DFT results

ScInN2 in R-3m, +2% biaxial strain in the (10-10) plane | PBEsol | energy relative to the unstrained structure 11.34 meV per atom | mean biaxial stress (tension positive) 7.310 GPa
TiNbCo4 in F-43m, No. 216, ε_biax = -1.5% in the (110) plane | PBEsol | average DOS within approximately ±0.2 eV of the Fermi level 1.478 states/eV per atom | energy relative to the unstrained structure 8.485 meV per atom | mean biaxial stress (tension positive) -7.494 GPa
cubic Si3N4 | vdW-DF-cx | cell volume per atom 8.4 Å³ per atom; vs measured: Si3N4 (P63/m): volume = 10.39 Å³/atom (200 K, diffraction)
Al4P3Bi in Amm2, No. 38 | B3LYP | calculated energy gap 1.06 eV
BaSrTi2O6 in Cm, No. 8 | HSE06 | calculated energy gap 3.51 eV; vs measured: Ba0.5Sr0.5TiO3 (alloy, Pm-3m): optical gap = 3.05 eV (film, spin-coated at 5500 rpm on Si, annealed at 850 C, Tauc plot from reflectance)
HfZr2TiO8 in I-42m | r2SCAN | cell volume per atom 11.0 Å³ per atom
MnS in R-3m, -3.6% biaxial strain in the (0001) plane, other dimensions held | SevenNet-0 (machine-learned potential) | energy relative to the unstrained structure 20.24 meV per atom | mean biaxial stress (tension positive) -5.667 GPa
trigonal Te, ε_biax = -2.25% in the (0001) plane | PET-OMat-S+D3(BJ) (machine-learned potential) (remark: without LO-TO splitting) | top zone-centre optical mode 134 1/cm; vs measured: unstrained Te (P3221): highest zone-centre phonon = 142 cm⁻¹ (Raman)
akimotoite (MgSiO3) | PET-OMAD-S (machine-learned potential) | cell volume per atom 8.8 Å³ per atom; vs measured: volume = 8.75 Å³/atom (diffraction)
SrNi4Ga8 in I4/mmm, No. 139 | PBE | formation energy -0.35 eV/atom
CdHgSTe in Pmm2, No. 25, ε_biax = +1% in the (001) plane | PET-MAD-S 1.6 (machine-learned potential) | cell volume per atom 30.4 Å³ per atom
FeTaS4 in Cmmm, +1% biaxial strain in the (001) plane | PBE | cell volume per atom 18.6 Å³ per atom
stannite-type Cu2FeGeSe4 | HSE06 | net spin moment 0.00 μB/atom
Y2O3 in P-421c, No. 114, ε_biax = +2.4% in the (110) plane | r2SCAN | lattice parameter a 7.794 angstrom | lattice constant c 6.047 angstrom | ρ_calc 4.087 g/cc | average nearest-neighbour interatomic distance 2.176 angstrom | shortest bond length from Y to its first coordination sphere 2.153 angstrom | distance from Y to its farthest first-shell neighbor 2.362 angstrom; vs measured: unstrained Y2O3 (Ia-3): density = 5.01 g/cm³ (theoretical density)
Ag5PdSn2 in Pmm2 | MACE-MPA-0 (machine-learned potential) | formation energy -0.10 eV/atom
Ga4Se3S in P3m1, No. 156 | r²SCAN+D3(BJ) | calculated smallest valence-to-conduction band gap at the same k-point 1.368 eV
Ba2ZrTiO6 in P4/mmm, No. 123, at a pressure of 4 GPa | PBEsol | orientationally averaged effective hole mass (harmonic average) 1.225 m_0
InPNi2O6 in R3 | PBEsol | minimum optical phonon frequency ω_min at the Γ point (imaginary modes negative) 147.0 1/cm
Ru2PtNi in P3m1, -1% biaxial strain in the (0001) plane | optB88-vdW | cell volume per atom 13.6 Å³ per atom
IrSi2 in Fm-3m, No. 225, -1.2% [001] uniaxial strain | PBEsol | calculated energy gap 0.00 eV
LaNbO4 in Cmmm, No. 65 | SCAN | formation energy -3.24 eV/atom
Y5ScTa2O14 in C2/m, No. 12 | PBEsol | orientationally averaged effective hole mass (harmonic average) 2.454 m_0
SnSi7 in R3, No. 146 | r²SCAN+rVV10 | calculated energy gap 0.00 eV
Cr3GaP in Pm-3m, No. 221 | SevenNet-0 (machine-learned potential) | cell volume per atom 15.1 Å³ per atom
Al5GaN6 in P3m1, No. 156 | LDA | calculated smallest valence-to-conduction band gap at the same k-point 3.638 eV
wurtzite ZnS | GW (G0W0@PBE) | calculated smallest valence-to-conduction band gap at the same k-point 3.446 eV; vs measured: band gap = 3.91 eV (2H, 2 K, gap at Gamma)
Li4TeO5 in P-1, No. 2 | MACE-MPA-0 (machine-learned potential) | cell volume per atom 9.6 Å³ per atom; vs measured: volume = 9.12 Å³/atom (diffraction)
HP3-SiS2, ε_biax = -0.75% in the (001) plane | PBE+D3(BJ) | energy relative to the unstrained structure 0.177 meV per atom | mean biaxial stress (tension positive) -0.182 GPa
InGa3SeS3 in P3m1 | PBE+D3(BJ) | K0 32 GPa
cubic perovskite MgSnO3, at a pressure of 10 GPa | PBEsol | lattice parameter a 3.919 angstrom | ρ_calc 5.270 g/cc | average nearest-neighbour interatomic distance 2.122 angstrom | mean bond length between the Mg site and its 12 nearest neighbours 2.771 angstrom
zinc-blende CdTe in F-43m, on the lattice of HgTe | PBE0 | calculated energy gap 2.27 eV; vs measured: unstrained CdTe (zinc blende, F-43m): band gap = 1.5 eV
RhAl in Pm-3m, No. 221, at the lattice parameters of RhIn | MACE-MPA-0 (machine-learned potential) | speed of sound (longitudinal, polycrystalline) 3.752 km/s | isotropic aggregate VS 2.159 km/s | Debye temperature from elastic wave velocities 277.8 K